Calculated properties

* K2PtCl6-type Rb₂ZrCl₆: r2SCAN+rVV10 m*_DOS,e 9.73 m0, m*_e along the lightest axis 2.31 m0, electron effective mass in the heaviest direction 2.31 m0, vertical energy gap from the conduction band edge to the next band up 0.00 eV, hole density-of-states effective mass 7.73 m0, effective hole mass m_h* along the direction of smallest mass 1.98 m0
* RbBi₂F₇ (No. 59): DFT-r2SCAN mass density 5.86 g/cm³, formation energy with respect to competing phases 27 meV atom⁻¹, energy of cohesion 3.84 eV per atom
* LiGaGeO₄ (No. 74): DFT-HSE06 theoretical minimum direct band gap 5.43 eV, mass density 5.15 g/cm³, formation energy with respect to competing phases 35 meV atom⁻¹
* BaMn2Sb2 (I4/mmm): DFT-r2SCAN theoretical E_g 0.5 eV; vs expt.: band gap 0.41 eV (tetragonal ThCr2Si2-type, four-probe electrical resistivity)
* Ba₂BiVO₆ (No. 36): PBEsol, for one domain at 0 K magnitude of d_33 along [001] 2.1 pC/N
* YAcBr₆ (No. 174): DD-r2SCANH with spin-orbit coupling theoretical E_g 5.4 eV
* SbOBr (No. 12): DFT-HSE06 theoretical E_g 3.1 eV
* KAlF₄ (No. 8), ISPIN = 1: DFT-r2SCAN ΔE_f -3.6 eV per atom
* LiSnP (R-3m): DFT-r2SCAN theoretical E_g 0.5 eV
* Li₂VSbO₆ (No. 146): DFT-HSE06 theoretical minimum direct band gap 3.51 eV
* LaRuGeSi₂ (No. 107): DFT-PBEsol fully quasi-harmonic average linear thermal expansivity at 300 K using the PBEsol functional 9.3 ppm/°C, fraction of the positive thermal expansion canceled by negative-Grüneisen modes at 300 K (PBEsol) 0.0 %
* Th2SnN2S2 (R-3m): DFT-r2SCAN conduction-band effective mass 0.94 m0